Simulation summary

tetragonal Ni15Al4Si in P4/mmm by r2SCAN meta-GGA => net magnetic moment μ 0.20 μB per atom
orthorhombic Fe3Sn2 in Pnma by r2SCAN meta-GGA => net magnetic moment μ 1.50 μB per atom [experimental value: Fe3Sn2 (monoclinic): saturation moment per atom = 1.29 μB]
Ag2F3 in R-3c by r2SCAN meta-GGA => net magnetic moment μ 0.20 μB per atom
monoclinic BaZnIrO5 in C2/c by r2SCAN meta-GGA => net magnetic moment μ 0.00 μB per atom
monoclinic RhPt6In in C2/m by r2SCAN meta-GGA => net magnetic moment μ 0.23 μB per atom
Cs2KNiF6 in I4/mmm by r²SCAN+U => net magnetic moment μ 0.10 μB per atom
hexagonal CrNiP in P-62m by r2SCAN meta-GGA => net magnetic moment μ 1.01 μB per atom [experimental value: CrNiP (Pnma): net moment = 0.272 μB/atom (with 9.7% by weight of a second CrNiP phase, at 4.2 K, from an Arrott plot of magnetisation, on a polycrystal)]
triclinic FeCo7Ni4 in P-1 by r2SCAN meta-GGA => net magnetic moment μ 1.58 μB per atom
tetragonal SrAgCu2F8 in I-4 by r2SCAN meta-GGA => net magnetic moment μ 0.08 μB per atom
TiFeC in P-62m by r2SCAN meta-GGA => net magnetic moment μ 0.00 μB per atom
rhombohedral UHTe2 in R3m by r²SCAN+rVV10 => net magnetic moment μ 0.00 μB per atom
hexagonal Zr2RhAl3 in P6_3/mmc by r2SCAN meta-GGA => net magnetic moment μ 0.35 μB per atom
Ba10TiRu4O20 in Fmm2 by r2SCAN meta-GGA => net magnetic moment μ 0.23 μB per atom
tetragonal Ca3EuMn2O8 in P4mm by r²SCAN+U => net magnetic moment μ 0.02 μB per atom
orthorhombic Ce3AlS6 in Cmc2_1 by r2SCAN meta-GGA => net magnetic moment μ 0.30 μB per atom
monoclinic NaMnF4 in P2_1/c by r²SCAN+U => net magnetic moment μ 0.67 μB per atom
triclinic RbAg2U2S6 in P-1 by r²SCAN+rVV10 => net magnetic moment μ 0.00 μB per atom
MgMnN2 in R-3m by r2SCAN meta-GGA => net magnetic moment μ 0.00 μB per atom
monoclinic NaMn5Br12 in C2/m by r²SCAN+U+rVV10 => net magnetic moment μ 0.00 μB per atom
Y5Ga3 in P4/ncc by r2SCAN meta-GGA => net magnetic moment μ 0.08 μB per atom
tetragonal BaLa8Co4 in I4/m by r2SCAN meta-GGA => net magnetic moment μ 0.00 μB per atom
tetragonal CrRh2 in I4/mmm by r2SCAN meta-GGA => net magnetic moment μ 0.00 μB per atom
hexagonal Ti3Mn3Ge2Si in P-62m by r2SCAN meta-GGA => net magnetic moment μ 0.85 μB per atom
orthorhombic CsPtUSe3 in Cmcm by r²SCAN+rVV10 => net magnetic moment μ 0.00 μB per atom
monoclinic PtPuBr6 in C2/m by r²SCAN+rVV10 => net magnetic moment μ 0.00 μB per atom
RbTl2U3S8 in R3m by r²SCAN+rVV10 => net magnetic moment μ 0.36 μB per atom
rhombohedral TlFe(SeO4)2 in R-3 by r²SCAN+U => net magnetic moment μ 0.00 μB per atom
tetragonal TiCrNi14 in P4/mmm by r2SCAN meta-GGA => net magnetic moment μ 0.27 μB per atom
triclinic CsNaFeBr4 in P-1 by r²SCAN+U+rVV10 => net magnetic moment μ 0.00 μB per atom
monoclinic Na2RuNbO6 in P2_1/c by r2SCAN meta-GGA => net magnetic moment μ 0.00 μB per atom
orthorhombic CsPtNpS3 in Cmcm by r²SCAN+rVV10 => net magnetic moment μ 0.44 μB per atom
orthorhombic La2CuO4 by r2SCAN meta-GGA => net magnetic moment μ 0.00 μB per atom